Computed values

Q: What does DFT-LDA give for CoPd (space group P63/mmc)?
A: The volume per atom is 12.4 Å3/atom.

Task: estimate the MACE-MPA-0 (machine-learned potential) result for Cu4ICl3 (space group P-43m).
Answer: volume per atom 22.1 Å3/atom

Task: estimate the r2SCAN meta-GGA result for Al4GaB7N12 (space group P3m1).
Answer: volume per atom 7.8 Å3/atom

Q: What does PET-OMAD-S (machine-learned potential) give for SiO2 (space group Cc) (-4.5% uniaxial strain along [100])?
A: The volume per atom is 15.1 Å3/atom.
In the lab, unstrained SiO2 (Cc) shows a volume of 14.74 Å³/atom (diffraction).